{"formula": "CsBSe3", "sg": "P21/c", "xc": "DFT (PBE)", "lattice parameter along the a axis [Å]": 7.781, "b-axis length [Å]": 13.07, "lattice parameter c [Å]": 6.287, "mass per unit volume [g/cc]": 4.088, "mean nearest-neighbour distance [Å]": 2.395, "lattice parameter β (conventional cell) [degrees]": 104.7, "experiment": "a = 7.57, b = 12.791, c = 6.171 Å (X-ray diffraction, on the paper's own axes)"}
{"formula": "orthorhombic C3Si5", "sg": "Amm2, #38", "xc": "DFT (PBEsol)", "mean atomic volume [Å^3/atom]": 12}
{"formula": "tetragonal Al3Sn", "sg": "I4/mmm, #139", "case": "(100) surface, 4.3 Å thick", "xc": "DFT (PBEsol)", "surface energy [J m⁻²]": 0.7}
{"formula": "tetragonal Sm2O2Te", "sg": "I4/mmm, #139", "case": "(101) surface, 3.8 Å thick", "xc": "DFT (PBEsol)", "computed band gap [eV]": 0.0}
{"formula": "cubic ordered Sn0.5Ge0.5", "sg": "F-43m, #216", "case": "(110) surface, H-terminated 11.0 Å slab", "xc": "DFT (PBE)", "conduction band minimum below the vacuum level [eV]": 4.2}
{"formula": "orthorhombic Ga3NAs2", "sg": "Imm2, #44", "case": "(100) surface, 5.7 Å thick", "xc": "DFT (PBE)", "conduction band minimum below the vacuum level [eV]": 4.4}
{"formula": "monoclinic NbW2S5Se", "sg": "Cm, #8", "case": "2D form, 1 ML", "xc": "PBE+D3(BJ)", "energy of cleavage [J m⁻²]": 0.6}
{"formula": "Ge2SiC", "sg": "R3m", "case": "(11-20) surface, 8.8 Å film", "xc": "DFT (PBE)", "work function [eV]": 4.6}
{"formula": "FeB-type HfSi", "sg": "Pnma", "case": "(100) surface, 10.2 Å film", "xc": "DFT-LDA", "surface energy [J m⁻²]": 2.8}
{"formula": "trigonal TiMoAl10", "sg": "P312, #149", "case": "neutral Ti-on-Al antisite (site 4 of 5), cell size N_atoms = 36", "xc": "DFT (PBE)", "density of states within about 0.4 eV of the Fermi energy [states/eV per atom]": 0.474}
{"formula": "RuNiGe2", "sg": "P21", "case": "(100) surface, 9.4 Å film", "xc": "DFT (PBE)", "work function [eV]": 4.5}
{"formula": "rhombohedral ordered Ge0.625Si0.375", "sg": "R3m, #160", "case": "neutral vacant Si site (site 5 of 6), cell size N_atoms = 48", "xc": "DFT (PBEsol)", "computed highest occupied to lowest unoccupied eigenvalue gap [eV]": 0.000}
{"formula": "cubic In4Sb3N", "sg": "P-43m, #215", "xc": "DFT (PBEsol)", "remark": "doubtful", "density of states within about 0.4 eV of the Fermi energy [states/eV per atom]": 0.334}
{"formula": "Si3C", "sg": "P3m1", "xc": "DFT (PBEsol)", "density of states within about 0.2 eV of the Fermi energy [states/eV per atom]": 0.226, "mean Fermi velocity ⟨v_F⟩ [10⁵ m/s]": 5.064}
{"formula": "rhombohedral ordered Ga0.6Al0.4As0.8Sb0.2", "sg": "R3m, #160", "case": "(11-20) surface, 8.2 Å thick", "xc": "DFT (PBEsol)", "mean nearest-neighbour distance [Å]": 2.465, "film thickness measured between the outermost atomic centers [Å]": 7.365, "minimum nearest-neighbour distance [Å]": 2.427}
{"formula": "orthorhombic ordered Ge0.5Si0.5O2", "sg": "Cmmm, #65", "case": "neutral vacant Ge site, 24-atom simulation cell, +2% equibiaxial strain parallel to (001), a {001} plane of the underlying tetragonal lattice", "xc": "DFT (PBEsol)", "remark": "doubtful: the moment doesn't fit the electron count, so bands are partly filled on this k-mesh", "cell spin magnetic moment [μB]": 3.097, "maximum site-projected spin moment [μB]": 0.476}
{"formula": "InGaSSe", "sg": "P-6m2", "case": "Pb substituting for Ga, 12.5% Pb", "xc": "PBEsol+D3(BJ)", "remark": "doubtful: the moment doesn't fit the electron count, so bands are partly filled on this k-mesh", "cell spin magnetic moment [μB]": 0.556, "maximum site-projected spin moment [μB]": 0.130}
{"formula": "ZrVSi", "sg": "P4/nmm", "case": "(001) surface, 14.5 Å film", "xc": "DFT (PBE)", "density of states within about 0.2 eV of the Fermi energy [states/eV per atom]": 0.905}
{"formula": "monoclinic ordered In0.25Ga0.5Al0.25P", "sg": "Cm, #8", "case": "(010) surface, 5.9 Å thick", "xc": "DFT (PBEsol)", "ionisation energy [eV]": 5.6}
{"formula": "LaYPd5Zn5", "sg": "P3m1", "xc": "DFT (PBEsol)", "lattice parameter along the a axis [Å]": 5.296, "lattice parameter c [Å]": 8.572}
{"formula": "rhombohedral ScGaAlInO6", "sg": "R3, #146", "xc": "BLYP", "m_e* [m₀]": 0.37}
{"formula": "TiCu", "case": "(100) thin film, thickness of about 8 Å, with substitution of the outermost Cu by Co", "xc": "DFT (PBE)", "net magnetization [Bohr magnetons per atom]": 0.1}
{"formula": "Nb2CP", "sg": "P63/mmc", "case": "Sc substituting for Nb, 1 in 16", "xc": "rev-vdW-DF2", "remark": "doubtful: it includes the strain energy of another functional's geometry", "ΔE_sub [eV]": -0.9}
{"formula": "L10 NiFe", "sg": "P4/mmm", "case": "(110) surface, 8.7 Å film", "xc": "DFT-LDA", "density of states within about 0.2 eV of the Fermi energy [states/eV per atom]": 1.040, "degree of spin polarisation around E_F [%]": -40.18, "maximum site-projected spin moment [μB]": 2.820}
{"formula": "AlInP2", "sg": "P-4m2", "xc": "HSE06 hybrid DFT", "computed band gap [eV]": 2.3, "experiment": "Al0.5In0.5P (alloy, F-43m): smallest direct gap = 2.69 eV (film, 5 K)"}
{"formula": "orthorhombic RhWO2S2", "sg": "Cmmm, #65", "case": "(010) surface, 12.0 Å thick", "xc": "DFT (PBE)", "remark": "doubtful: it includes the strain energy of another functional's geometry", "surface energy [J m⁻²]": 0.5}
{"formula": "monoclinic Ag2CuAl", "sg": "Cm, #8", "case": "(010) surface, 8.9 Å thick", "xc": "r2SCAN meta-GGA", "density of states within about 0.2 eV of the Fermi energy [states/eV per atom]": 0.310}
{"formula": "MoTe4Br", "case": "neutral vacant Mo site in a sheet, cell size N_atoms = 36", "xc": "DFT (PBE)", "ionisation energy [eV]": 5.0}
{"formula": "orthorhombic hafnium(IV) oxide (HfO2)", "sg": "Pbca, #61", "case": "(001) surface, 15.1 Å thick", "xc": "HSE06@PBE", "conduction band minimum below the vacuum level [eV]": 3.3, "experiment": "HfO2 (phase not stated): electron affinity = 2.5 eV"}
{"formula": "trigonal ordered W0.5Mo0.5SeTe", "sg": "P3m1, #156", "case": "Nb substitutional on W, 1/4 substitution", "xc": "PBE+D3(BJ)", "computed largest energy gap near the Fermi level [eV]": 0.215, "computed highest occupied to lowest unoccupied eigenvalue gap [eV]": 0.000}
{"formula": "Cu3Ga", "sg": "P63/mmc", "case": "(0001) surface, 4.3 Å film", "xc": "PW91", "work function [eV]": 4.5}
{"formula": "norsethite BaMgC2O6", "sg": "R-3m, #166", "case": "(11-20) surface, 10.2 Å thick", "xc": "HSE06@PBE", "computed band gap [eV]": 5.8}